[HSE06] MgO (space group Pm3̄n): calculated lowest direct bandgap = 4.443 eV [measured: MgO (rock-salt, Fm-3m): band gap 8.0 eV (approximate value)]
[HSE06@PBE] Bi₂Te₃ (space group R3̄m), +2.4% biaxial strain in the (0001) plane, other dimensions held: calculated lowest direct bandgap = 0.498 eV [measured: unstrained Bi2Te3 (R-3m): smallest direct gap 0.18 eV]
[HSEsol] TiSSe, isolated sheet: calculated lowest direct bandgap = 1.618 eV
[PBE0] LaTeCl (space group P4/nmm), -3.6% uniaxial strain along [110]: calculated lowest direct bandgap = 1.687 eV
[B3LYP] RbF (space group P6₃/mmc): calculated lowest direct bandgap = 6.904 eV [measured: RbF (rock salt, Fm-3m): band gap 10.3 eV (mostly low-temperature values)]
[HSE06] Sr2TiN2I2 (space group I4/mmm), at 10 GPa: calculated lowest direct bandgap = 1.308 eV
[HSE06@PBE] zhangpeishanite (BaFCl), at 1 GPa: calculated lowest direct bandgap = 6.838 eV
[GW (G0W0@PBE)] YTaO4 (space group P-4m2), at 2.5 GPa: calculated lowest direct bandgap = 4.119 eV [measured: YTaO4 (C2/c) at ambient pressure: optical gap 5.0 eV (single crystal, absorption edge from Tauc plots of polarized transmittance)]
[LDA] WSeTe (space group R3m): calculated lowest direct bandgap = 1.463 eV
[HSE06] cubic perovskite PbTiO₃, at 7.5 GPa: calculated lowest direct bandgap = 2.646 eV
[WC] epsilon-FeSi (space group P213): calculated lowest direct bandgap = 0.173 eV [measured: smallest direct gap 0.07 eV (cubic FeSi (B20), single crystal, 7 K, spectroscopic ellipsometry)]
[PBE] HfSn₃O₈ (space group P4̄m2): calculated lowest direct bandgap = 1.234 eV
[r²SCAN] Sn₄Ge₄SeTe₇ (space group Cm), -2.25% biaxial strain in the (100) plane, other dimensions held: calculated lowest direct bandgap = 0.371 eV
[PBE] Tl₂LiInCl₆ (space group P3̄m1), at 2 GPa: calculated lowest direct bandgap = 3.266 eV
[LDA+SOC] WTe2, sheet: calculated lowest direct bandgap = 0.887 eV
[HSE06@PBE] MgCd₂ZnO₄ (space group Cm), at 15 GPa: calculated lowest direct bandgap = 2.308 eV